Calculated properties

SevenNet-0 (machine-learned potential) predicts that Na₂AgPO₄ (I4̄2m) has an elastic constant C44 of 23.40 GPa, a Poisson's ratio (Hill average) of 0.351, a longitudinal speed of sound in a polycrystal of 4.686 km/s, a transverse speed of sound in a polycrystal of 2.244 km/s and an elastic Debye temperature of 309.4 K.
r2SCAN meta-GGA gives YPt₄Ga₂Al (R3̄m) a density of states within about 0.4 eV of the Fermi level of 0.256 states/eV per atom.
rVV10 predicts that neutral Va_Se (site 8 of 8) in Zr₂SnPtSe₈ (P3m1) (36-atom cell, μ_i = μ_i(pure element)) has a formation energy of 1.86 eV.
PBEsol+DMFT gives Ti₃CN₂ (P4/nmm) a largest lasting moment of a d shell in the paramagnet of 0.094 μB, a largest instantaneous moment of a d shell of 1.471 μB and a mass enhancement of the quasiparticles of 1.159.
PET-OMat-S (machine-learned potential) gives Li_Cu in TiCuAl₄ (I4/mmm) (1 out of 4) a substitution energy of 0.36 eV.
r²SCAN-L gives neutral Oᵢ in Ba₂TiRuO₆ (P4/mmm) (30-site supercell) a density of states within about 0.4 eV of the Fermi level of 0.311 states/eV per atom, a spin polarisation near the Fermi level of -0.38 %, a net spin moment of the cell of 2.81 μB and a largest spin moment on one atom of 1.115 μB.
DD-PBE0 gives SrHBr₂ (Pm) a calculated band gap of 6.89 eV.
Measurements on SrTiO3 (I4/mcm) find a volume of 11.84 Å³/atom (diffraction). mBEEF predicts that tetragonal SrTiO3 (I4/mcm) has a volume of 12.0 Å³/atom.
PBEsol+D3 predicts that Cd₂HgO₃ (Cc) (remark: doubtful) has a hole mass (harmonic mean over directions) of 1.146 m_e.
vdW-DF gives BaMgO2 (Pnma) an electron effective mass of 0.55 m_e.
r²SCAN+D3(BJ)-ATM+SOC predicts that Sc2Ag3 (I4/mmm) has a density of states within about 0.4 eV of the Fermi level of 0.633 states/eV per atom.
r2SCAN meta-GGA gives Fe_Zn in zinc selenide (ZnSe) (1 out of 27) a lattice constant a of 5.667 Å, a mean distance from the doped site to its 4 nearest neighbours of 2.451 Å and a change in volume per atom of 0.041 %.
MACE-MPA-0 (machine-learned potential) gives Ga_Co in Ca₂CoC₂N₂ (Ibam) (1 out of 4) a substitution energy of 2.44 eV.
SevenNet-0 (machine-learned potential) gives Sc₂Cu₆Ge (C2/m) (remark: doubtful: it relaxed to a cell whose proportions differ from the given one's by over 8%) a formation energy of -0.26 eV/atom.
BLYP gives neutral Va_Bi (site 1 of 2) in Sc₄AsBi₃ (Cmmm) (32-atom cell, μ_i = μ_i(pure element)) (remark: doubtful: it includes the strain energy of another functional's geometry) a formation energy of 1.84 eV.
r2SCAN meta-GGA predicts that a (110) slab of InSn (I4₁/amd) (3.4 Å thick) (remark: doubtful) has a density of states within about 0.2 eV of the Fermi level of 0.624 states/eV per atom.
MACE-MPA-0 (machine-learned potential) predicts that MnCo (Pmma) has a volume of 10.6 Å³/atom.
HSE06 hybrid DFT gives La₆SeSO₆ (R3) a density of 5.798 g/cm³, a mean distance to the nearest neighbour of 2.494 Å, a lattice constant a of 7.009 Å, a lattice constant c of 21.01 Å, a mean distance from S to its 6 nearest neighbours of 3.056 Å and a mean distance from Se to its 6 nearest neighbours of 3.084 Å.
BEEF-vdW predicts that MnAu3 (I4/mmm) has a density of states within about 0.2 eV of the Fermi level of 0.390 states/eV per atom, a mean Fermi velocity of 7.347 10⁵ m/s, a spin polarisation near the Fermi level of -27.00 % and a largest spin moment on one atom of 4.010 μB.
DFT (PBEsol) gives MoNbAs₃ (C2/m) a density of states within about 0.4 eV of the Fermi level of 0.461 states/eV per atom.
rigid-ion Morse (force field) gives ZrTiGe2O8 (I-4) a volume of 10.7 Å³/atom.
HSE06 hybrid DFT predicts that a (110) slab of Pt₃PdNi₄ (P4mm) (5.7 Å thick) (remark: doubtful) has a work function of 4.77 eV.
optB88-vdW predicts that In₂Ga₄TeS₃Se₂ (Cm) has an electron effective mass of 0.24 m_e.
vdW-DF2 gives O_N (site 2 of 3) in Zn₃MoN₄ (Pmn2₁) (1 out of 16) a net spin moment of the cell of 0.919 μB and a largest spin moment on one atom of 0.309 μB.